First-principles data

* orthorhombic ordered Mg0.75Zn0.25Se (Amm2), -1% equibiaxial strain in (010): DFT (PBEsol) average volume per atom 26 Å³/atom
* RbNaSb2S4 (C2): SG4 average volume per atom 28 Å³/atom
* cubic ordered MgS0.25Se0.75 (Pm-3m): DFT-LDA average volume per atom 19 Å³/atom
* trigonal GaAl3As3Sb (P3m1), +1.2% equibiaxial strain in (0001): MS2 average volume per atom 25 Å³/atom
* CsVOBr4 (C2): N12-SX average volume per atom 33 Å³/atom
* KNO2 (Amm2): vdW-DF3-opt2 average volume per atom 15 Å³/atom; vs experiment: KNO2 (Cm): volume 18.41 Å³/atom (diffraction)
* trigonal HgSe (mercury selenide) (P3221), ε_[1-100] = -1.5%, uniaxial: DFT-LDA average volume per atom 24 Å³/atom; vs experiment: unstrained HgSe (F-43m): volume 28.07 Å³/atom (diffraction)
* cubic ScAg5 (F-43m): SevenNet-0 (machine-learned potential) average volume per atom 19 Å³/atom
* tetragonal MoCuPt (I4mm): OFR2 average volume per atom 14 Å³/atom
* Hf2TaAu (P4/mmm): DFT (PBEsol) average volume per atom 19 Å³/atom
* orthorhombic Ta2O5 (tantala) (Pmmn), -2% equibiaxial strain in (001): DFT (PBEsol) average volume per atom 13 Å³/atom; vs experiment: unstrained Ta2O5 (Pmmm): volume 12.73 Å³/atom (diffraction)
* orthorhombic RbCa2Cl5 (Immm): r2SCAN meta-GGA average volume per atom 27 Å³/atom